Calculated properties

SrTa<sub>2</sub>O<sub>6</sub> (space group Pnma) was studied in optB86b-vdW, where its formation enthalpy equals -3.2 eV/atom.
KI (space group Fm-3m) was studied in r2SCAN+D3 (remark: without LO-TO splitting), where its top zone-centre optical mode equals 108 cm-1. Experiment gives KI (Fm-3m) a highest zone-centre phonon of 101 cm⁻¹ (film, far-infrared transmission).
Within r2SCAN meta-GGA, FeV<sub>2</sub>O<sub>4</sub> (space group Fd-3m) is found to have a bulk modulus of 203 GPa.
zinc-blende BeSe (space group F-43m) was studied in BEEF-vdW, where its cell volume per atom equals 18 Å³/atom.
Within LAK, orthorhombic ZnAs is found to have a cell length a of 5.785 Å, a cell parameter along the b axis of 7.361 Å and a length of lattice vector c of 7.740 Å. In the lab, it shows a = 5.679, b = 7.277, c = 7.559 Å (powder, X-ray diffraction, on the paper's own axes).
Within DFT-LDA, CdI2-type MgI2 (space group P-3m1) is found to have a cell volume per atom of 32 Å³/atom. As measured, it has a volume of 34.18 Å³/atom (150 K, diffraction).
Within rev-vdW-DF2, LiBaB9O15 (space group R-3c) is found to have a formation enthalpy of -2.6 eV/atom.
MgBr<sub>2</sub> (space group P-3m1) was studied in HSE06 hybrid DFT, where its cell volume per atom equals 31 Å³/atom.
Within r2SCAN, Reuss's bound at 300 K, Mg<sub>10</sub>Si<sub>3</sub>O<sub>14</sub>(OH)<sub>4</sub> (space group Pnn2) is found to have a bulk modulus of 144 GPa. Measurements on Mg10Si3O14(OH)4 (superhydrous phase B, Pnnm) find a bulk modulus of 132.2 GPa (300 K, Birch-Murnaghan fit, pressure derivative fixed at 5.8, in situ X-ray diffraction).
Within HSE06 hybrid DFT, orthorhombic TbMnO<sub>3</sub> (remark: 4f levels left out) is found to have a theoretical energy band gap of 2.9 eV. As measured, it has a smallest direct gap of 1.7 eV (single crystal, 295 K, ellipsometry).
CsLu7Se11 (space group Cmce) was studied in r2SCAN+D4, where its cell length a equals 15.867 Å, its cell parameter along the b axis equals 13.844 Å and its length of lattice vector c equals 19.502 Å. Experimentally, it has a = 15.849, b = 13.858, c = 19.509 Å (293 K, diffraction, on the paper's own axes).
Within rev-vdW-DF2, α-Co<sub>2</sub>SiO<sub>4</sub> is found to have a theoretical energy band gap of 0.0 eV.